Simulation summary

formula	space group	system	theory	remark	result	observed
1T-ferrous chloride	-	-	r2SCAN	-	magnetization M 0.0 μB per atom	FeCl2 (R-3m): saturation moment per atom 1.467 μB (single crystal, in a saturating field, 4.2 K, saturation magnetisation above the metamagnetic transition)
VTa$_3$Si$_4$	Pmm2	lattice parameters set to HfTa$_3$Si$_4$ values	LDA	-	N(E) within ~0.2 eV of E$_F$ 0.467 states/eV per atom	-
4H-Cu	P63/mmc	-	PET-OMAD-S (machine-learned potential)	-	lowest optical phonon frequency at Γ (imaginary shown as negative) 77.40 1/cm	-
MgSnP2	P3m1	-	SevenNet-l3i5 (machine-learned potential)	-	elastic constant C$_{44}$ 19.11 GPa; Poisson's ratio (Hill) 0.310; v$_L$ (polycrystal) 4.850 km s⁻¹; speed of sound (shear waves, polycrystal) 2.545 km s⁻¹; Debye temperature (elastic) 286.8 K	-
Ca$_3$AsPO$_8$	R3m	+3% axial strain along [11-20] at fixed cross-section	PBE	doubtful	m$_h$* (harmonic average over directions) 3.040 m_e	-
YIn$_2$N$_3$	Immm	-	PBE	-	volume per atom 14 Å3/atom	-
InAlN$_2$	Pna2$_1$	-	MACE-MPA-0 (machine-learned potential)	-	relative energy E$_{rel}$ (reference: P3m1 structure) -100.4 meV/atom	-
titanium nitride	-	-	PBEsol	-	N(E) within ~0.2 eV of E$_F$ 0.404 states/eV per atom; mean Fermi speed 7.307 10⁵ m/s	-
O$_3$I	-	freestanding sheet	HSE06@PBE	-	ionisation energy 9.3 eV	-
Pb2CdAs2	Cmc21	+4.5% shear strain between [100] and [001]	PBEsol	-	theoretical band gap E$_g$ 0.3 eV	-
Ti$_2$SiCN$_2$	P3m1	-	PBEsol	-	crystallographic density D$_x$ 5.011 g cm⁻³; mean distance to the closest neighbouring atom 2.023 angstrom; length of lattice vector a 2.924 angstrom; lattice parameter c 7.334 angstrom; mean bond length between the Si site and its 3 nearest neighbours 1.949 angstrom	-
CdAl$_2$Te$_4$	Fd-3m	-	PBE	doubtful	direction-averaged optical dielectric constant 11.77; isotropically averaged refractive index n(λ → ∞) 3.431	-